Task: estimate the r2SCAN meta-GGA result for TaCu2In (Fm-3m) (+3% biaxial strain in the (110) plane) (remark: without LO-TO splitting).
Answer: highest zone-center phonon frequency 190 cm-1

Q: What does BLYP give for tetragonal BaLa2O2 (I4/mmm, no. 139) (on the lattice of BaY2O2) (remark: without LO-TO splitting)?
A: The highest zone-center phonon frequency is 438 cm-1.

Q: What does PET-OMat-S (machine-learned potential) give for orthorhombic NiCuGa (Amm2, no. 38) (remark: without LO-TO splitting)?
A: The highest zone-center phonon frequency is 304 cm-1.

Task: estimate the HSE06 hybrid DFT result for hexagonal Sc2SbBi (P63/mmc, no. 194) (at 2 GPa) (remark: without LO-TO splitting).
Answer: highest zone-center phonon frequency 269 cm-1

Q: What does r2SCAN meta-GGA give for tetragonal BaTiO3 (P4mm) (-2.4% biaxial strain in the (110) plane) (remark: without LO-TO splitting)?
A: The highest zone-center phonon frequency is 525 cm-1.
When unstrained BaTiO3 (tetragonal perovskite, P4mm) is measured, the highest zone-centre phonon is 520 cm⁻¹ (powder, 300 K, Raman spectroscopy).

Task: estimate the HSE06 hybrid DFT result for hexagonal FeGe (P6/mmm, no. 191) (remark: without LO-TO splitting).
Answer: highest zone-center phonon frequency 305 cm-1
Experimentally, FeGe (cubic B20, P213) has a highest zone-centre phonon of 290 cm⁻¹ (single crystal, far-infrared reflectivity).

Task: estimate the HISS result for CsRbHOCl (P1) (+0.75% biaxial strain in the (001) plane) (remark: doubtful: the cell may not be fully relaxed; without LO-TO splitting).
Answer: highest zone-center phonon frequency 3954 cm-1

Task: estimate the DFT (PBEsol) result for rhombohedral AlB4N5 (R3m, no. 160) (at 5 GPa) (remark: without LO-TO splitting).
Answer: highest zone-center phonon frequency 1262 cm-1